Simulation summary

Calculations on cadmium tin arsenide (R3m, #160) (fixed PbSnAs2 cell) with PBE+D3(BJ) yield a mean distance to the nearest neighbour of 2.557 Å and a mean distance from the Cd site to its 3 nearest neighbours of 2.463 Å. Calculations on C5Si3 (P3m1) (at 2 GPa) with GGA-PBEsol yield a density of states within about 0.2 eV of the Fermi level of 0.182 states/eV per atom. Experiment gives unstrained NbN (Fm-3m) a Poisson's ratio of 0.26 (sound velocity) and a Debye temperature of 363 K (calorimetric, heat capacity). Experiment gives unstrained NbN (hexagonal epsilon-NbN, P63/mmc) a longitudinal speed of sound of 8.77 km/s (ceramic, 300 K, ultrasonic interferometry) and a transverse speed of sound of 4.91 km/s (ceramic, 300 K, ultrasonic interferometry). Calculations on NbN (Fm-3m) (on the lattice of ZrN) with optB88-vdW yield a Poisson's ratio (Hill average) of 0.291, a longitudinal speed of sound in a polycrystal of 6.384 km/s, a transverse speed of sound in a polycrystal of 3.464 km/s and an elastic Debye temperature of 498.9 K. In experiments on YTaO4 (P2/c), the volume is 12.22 Å³/atom (diffraction). With SevenNet-0+D3(BJ) (machine-learned potential), we obtain for M'-yttrium tantalate (P2/c, #13) a volume of 12.4 Å³/atom.